Q: What does DFT-r2SCAN give for ScLuSe₂ in #160?
A: The mean atomic volume is 21.4 Å³ per atom.

Task: estimate the r2SCAN+SOC result for ZrVSb in I4/mmm.
Answer: mean atomic volume 19.5 Å³ per atom

Q: What does PET-OMat-S (machine-learned potential) give for ZrS in #129 ((110) biaxial strain, ε = -0.8%)?
A: The mean atomic volume is 17.8 Å³ per atom.
Measurements on unstrained ZrS (P4/nmm) find a volume of 19.88 Å³/atom (diffraction).

Q: What does PET-OMAD-S (machine-learned potential) give for AgInSn in Ima2?
A: The mean atomic volume is 22.1 Å³ per atom.

Q: What does r2SCAN+rVV10 give for MgGe3O4 in I4mm?
A: The mean atomic volume is 13.9 Å³ per atom.

Q: What does OFR2 give for ordered In₀.₂Al₀.₈Sb in #8?
A: The mean atomic volume is 30.1 Å³ per atom.

Q: What does DFT-PBEsol give for RbCsN₃I in #90?
A: The mean atomic volume is 27.6 Å³ per atom.

Task: estimate the Stillinger-Weber (force field) result for Cd₂HgS₂Te in #156.
Answer: mean atomic volume 27.6 Å³ per atom

Task: estimate the PET-OMAD-S (machine-learned potential) result for Cu₃AsSe₄ in #121.
Answer: mean atomic volume 20.9 Å³ per atom

Q: What does OFR2 give for MoRbTeO₆ in #149 (-1% [0001] uniaxial strain)?
A: The mean atomic volume is 16.5 Å³ per atom.

Task: estimate the DFT-r2SCAN result for Ga₄AlNPAs₃ in #8.
Answer: mean atomic volume 19.6 Å³ per atom

Task: estimate the PBEsol+D3(BJ) result for BiAuSrBa in #216.
Answer: mean atomic volume 30.9 Å³ per atom

Task: estimate the SOGGA result for PtZrGe in #186.
Answer: mean atomic volume 17.3 Å³ per atom
Measurements on PtZrGe (Pnma) find a volume of 16.91 Å³/atom (295 K, diffraction).

Task: estimate the DFT (LDA) result for ScPtAs in F-43m.
Answer: mean atomic volume 18.4 Å³ per atom

Q: What does DFT-HSE06 give for HgCd₄S₄Te in #44?
A: The mean atomic volume is 27.4 Å³ per atom.

Task: estimate the PBEsol+D3(BJ)+U result for SmBi2O4Cl in P4/mmm (remark: doubtful: the cell isn't fully relaxed).
Answer: mean atomic volume 16.2 Å³ per atom
As measured, SmBi2O4Cl (P4/mmm) has a volume of 16.90 Å³/atom (diffraction).